Calculated properties

When orthorhombic Ba5PdAu2N (Cmc21, no. 36) is calculated with r2SCAN meta-GGA, the electrons per atom (filled shells, Ba 5p) is 6.0, the band centre from the Fermi level (filled shells, Ba 5p) is -13.99 eV, the electrons per atom (filled shells, Pd 4d) is 9.7, the band centre from the Fermi level (filled shells, Pd 4d) is -2.79 eV, the electrons per atom (filled shells, Au 5d) is 9.9 and the band centre from the Fermi level (filled shells, Au 5d) is -4.58 eV.

When orthorhombic CaYPtZn (Amm2, no. 38) is calculated with r2SCAN meta-GGA, the unscreened plasma energy of free electrons is 3.54 eV, the least unscreened plasma energy over polarisations is 3.38 eV, the lowest plasmon is 12.07 eV, the plasmonic quality −ε1/ε2 at 633 nm is 0.63, the sunlight absorbed by an opaque piece is 35 % and the daylight through a 10 nm film is 38 %.

When monoclinic Sr8Co3N8 (C2/m, no. 12) is calculated with r2SCAN meta-GGA, the energy above hull is 0.0 meV/atom, the cohesive energy is 4.22 eV/atom and the density is 4.60 g/cm³.

When Laves phase KBi2 is calculated with r²SCAN+rVV10, the volume is 35.3 Å³/atom.

When orthorhombic Ca2ScZn3 (Cmmm, no. 65) is calculated with r2SCAN meta-GGA (remark: metallic, and in good metals electrons carry most of the heat), the bulk over shear modulus is 1.57, the longitudinal sound speed is 4.68 km/s, the transverse sound speed is 2.75 km/s, the mean sound speed is 3.05 km/s, the Debye temperature is 323 K and the minimum lattice thermal conductivity is 0.72 W/(m K).

We ran r²SCAN+rVV10 on Y3ScSb2 (Ibam) and found that its formation energy is -1.00 eV/atom.

We ran r2SCAN meta-GGA on tetragonal Sr2MgZn2 (P4/mbm, no. 127) and found that its volume is 29.7 Å³/atom.

When tetragonal SrSnTe2 (P4/mmm, no. 123) is calculated with HSE06 hybrid DFT, the calculated least direct gap is 0.72 eV, the calculated band gap with spin-orbit coupling is 0.48 eV and the calculated least direct gap with spin-orbit coupling is 0.48 eV.

When orthorhombic Co3Rh2Ga8 (Cmmm, no. 65) is calculated with r2SCAN meta-GGA, the volume is 14.5 Å³/atom.

When trigonal LaScCu2Sn2 (P-3m1, no. 164) is calculated with r2SCAN meta-GGA, the absorption of a small sphere in water (400 to 700 nm) is 15 μm²/μm³ and the absorption of a small sphere in water (700 to 1350 nm) is 6.3 μm²/μm³.

We ran r2SCAN meta-GGA on cubic MnTa4Se8 (F-43m, no. 216) and found that its largest spin moment within a sphere is 4.19 μB.

We ran r2SCAN meta-GGA on cubic Co3AuN (Pm-3m, no. 221) and found that its formation energy is 0.02 eV/atom.

We ran r²SCAN+rVV10 on orthorhombic RbPtUSe3 (Cmcm, no. 63) and found that its formation energy is -1.23 eV/atom.

We ran r²SCAN+U on monoclinic bismuth nickel manganese oxide (C2/c, no. 15) and found that its elastic constant (C46) is -4.9 GPa.

We ran r2SCAN meta-GGA on cubic sodium chlorate and found that its volume is 14.0 Å³/atom. Experiment gives it a volume of 14.12 Å³/atom (diffraction).

When orthorhombic BaAg2GeTe4 (I222, no. 23) is calculated with r²SCAN+rVV10, the bulk modulus is 30 GPa.